Computed values

compound, symmetry, case, expt., theory, result
NaCaLuH6, P-6, +0.8% biaxial strain in the (11-20) plane, -, BEEF-vdW, calculated minimum direct energy gap 3.900 eV
triclinic C3H5NS2, P-1, -, -, HSE06+D3, calculated minimum direct energy gap 4.023 eV; direction-averaged hole mass mh (harmonic mean) 1.354 m_e
monoclinic silica, P2_1, -, "SiO2 (P42/mnm): optical gap 8.75 eV (single crystal, 290 K, optical absorption threshold)", HSE, calculated minimum direct energy gap 7.454 eV
hexagonal HgCaPH, P6_3mc, -, -, DD-RSH-CAM, calculated minimum direct energy gap 1.454 eV
orthorhombic bismuth tungstate, Aea2, -1.5% biaxial strain in the (001) plane, -, r2SCANh, calculated minimum direct energy gap 3.314 eV
monoclinic C5H5ClIAs, P2_1/m, -, -, DD-r2SCANH, calculated minimum direct energy gap 4.502 eV
monoclinic Ga2In2SSe3, Pm, -2.4% biaxial strain in the (001) plane, -, HSE06+D3, calculated minimum direct energy gap 2.059 eV; direction-averaged hole mass mh (harmonic mean) 0.410 m_e
Pb2Hf2ZrO8, C2/m, at 5 GPa, -, HSE, calculated minimum direct energy gap 4.590 eV; median photon energy hν for optical transitions 8.577 eV
rhombohedral Ag3AsSe3, R3c, -, -, HSE06@PBE, calculated minimum direct energy gap 1.789 eV
orthorhombic InScSi2O7, Imma, -2% biaxial strain in the (001) plane, -, HSE12s, calculated minimum direct energy gap 5.704 eV
rhombohedral GeBi6Te10, R-3m, -3.6% biaxial strain in the (0001) plane, -, HSE06+D3(BJ), calculated minimum direct energy gap 1.236 eV
monoclinic tin monoselenide, P2_1/m, -1% uniaxial strain along [100], "unstrained SnSe (orthorhombic (GeS-type, Pnma)): smallest direct gap 1.07 eV (single crystal, 20 K, photoreflectance)", r2SCAN+rVV10, calculated minimum direct energy gap 0.961 eV
hexagonal MoW2Se6, P-6m2, -1.5% biaxial strain in the (0001) plane, -, HSE06+D3, calculated minimum direct energy gap 1.993 eV; direction-averaged hole mass mh (harmonic mean) 0.573 m_e; strain energy per atom 7.426 meV atom⁻¹; average in-plane stress (tensile positive) -3.816 GPa
tetragonal zirconium germanate, P4/nbm, -, -, r2SCAN+D3(BJ), calculated minimum direct energy gap 4.238 eV
chalcopyrite cadmium silicon phosphide, -, -, "smallest direct gap 2.75 eV (chalcopyrite, 300 K, electroreflectance)", RS-DDH, calculated minimum direct energy gap 1.937 eV
rhombohedral Al3Ga3InAs7, R3m, on the lattice of InGa3Al3P7, -, GGA-PBEsol, calculated minimum direct energy gap 0.864 eV